r2SCAN+D3(BJ) predicts that tetragonal Al3AsSb2 (I-4m2) has a CBM effective mass of 0.20 m_0.
DFT-PBE predicts that InGaAlP3 (P3m1) (+1.6% uniaxial strain along [0001]) has a CBM effective mass of 0.12 m_0.
DFT-PBEsol gives tetragonal B2NP (I-42d) ((110) in-plane biaxial strain of +0.5%) a CBM effective mass of 0.34 m_0.
SCAN gives NaNCO (R3m) a CBM effective mass of 0.62 m_0.
DFT-PBEsol gives trigonal ordered Sc0.5Al0.5N (P3m1) (remark: doubtful) a CBM effective mass of 0.81 m_0.
DFT (r2SCAN) gives antifluorite Rb2S (Fm-3m) a CBM effective mass of 0.36 m_0.
DFT-PBE gives cubic SZn ((001) in-plane biaxial strain of +2.4%) a CBM effective mass of 0.18 m_0. In the lab, unstrained SZn (cubic, F-43m) shows an electron mass of 0.34 m_e.
DFT-PBEsol predicts that tetragonal BaSe3 (P-42_1m) has a CBM effective mass of 0.36 m_0.
GLLB-SC predicts that 3C-CSi (6 GPa) has a CBM effective mass of 0.30 m_0. As measured, CSi (3C, F-43m) at ambient pressure has an electron mass of 0.32 m_e (conductivity).
PBEsol+D3 gives cristobalite-type BO4P (I-4) ((100) in-plane biaxial strain of +1%) a CBM effective mass of 1.30 m_0.
PW91 gives rhombohedral GeMgN2 (R-3m) ((0001) in-plane biaxial strain of +1.5%) a CBM effective mass of 0.40 m_0.
DFT-PBEsol predicts that HfSiC2 (R3m) (remark: doubtful) has a CBM effective mass of 0.46 m_0.
DFT (LDA) predicts that stishovite (O2Si) (P4_2/mnm) (uniaxial strain ε = -3.6% along [110]) has a CBM effective mass of 0.46 m_0. As measured, O2Si (amorphous) has an electron mass of 0.5 m_e (film, tunnelling effective mass, thermally grown thin oxide, Fowler-Nordheim tunnelling).
GLLB-SC predicts that cubic BGa3P4 (P-43m) has a CBM effective mass of 0.27 m_0.
WC predicts that trigonal Cd2HgS3 (P3m1) has a CBM effective mass of 0.04 m_0.
DFT (LDA) predicts that chalcopyrite Ga0.5Al0.5As (I-42d) has a CBM effective mass of 0.06 m_0.
DFT-PBEsol gives rhombohedral CsLuS2 (R-3m) a CBM effective mass of 0.42 m_0.
DFT-PBE gives AlBN2 (Cm) a CBM effective mass of 0.73 m_0.
DFT (LDA) gives ZnO (F-43m) a CBM effective mass of 0.12 m_0. When ZnO (phase not stated) is measured, the electron mass is 0.24 m_e (single crystal, bare mass, magnetic field perpendicular to c, cyclotron resonance).
DFT-PBEsol predicts that rhombohedral N2NaTa (R-3m) ((11-20) in-plane biaxial strain of -1.6%) (remark: doubtful) has a CBM effective mass of 0.57 m_0.
DFT-PBE predicts that hexagonal La2O2S (P-3m1) ((0001) biaxial strain, ε∥ = +4.5%, ε⊥ = 0) has a CBM effective mass of 1.09 m_0.
DFT-PBEsol predicts that Ga2AlN3 (I-4m2) has a CBM effective mass of 0.21 m_0.
rev-vdW-DF2 predicts that trigonal AgScSe2 (P-3m1) ((0001) in-plane biaxial strain of -0.75%) has a CBM effective mass of 0.47 m_0.
DFT-PBEsol gives CsO (P63/mmc) a CBM effective mass of 0.89 m_0.
PBEsol+D3 gives β-Li3Sb a CBM effective mass of 0.36 m_0.
DFT (r2SCAN) predicts that tetragonal ordered Ga0.5Al0.5P (P-4m2) ((110) in-plane biaxial strain of +3.6%) has a CBM effective mass of 0.34 m_0.
DFT (r2SCAN) gives CdCSe3 (R-3c) (remark: doubtful) a CBM effective mass of 0.33 m_0.
DFT (r2SCAN) gives CaO a CBM effective mass of 0.57 m_0. In experiments on CaO (phase not stated), the electron mass is 0.68 m_e (700 to 800 K, polaron, Hall mobility).
DFT-PBE predicts that SeZn ((001) biaxial strain, ε∥ = +1.5%, ε⊥ = 0) has a CBM effective mass of 0.09 m_0. In experiments on unstrained SeZn (F-43m), the electron mass is 0.17 m_e.
vdW-DF-C09 predicts that tetragonal GaN2Y (I-42d) (remark: doubtful) has a CBM effective mass of 0.58 m_0.
DFT (r2SCAN) predicts that cubic Al2RuTi (F-43m) has a CBM effective mass of 0.44 m_0.
DFT-PBE predicts that cubic Au2S (Pn-3m) (4 GPa) has a CBM effective mass of 0.25 m_0.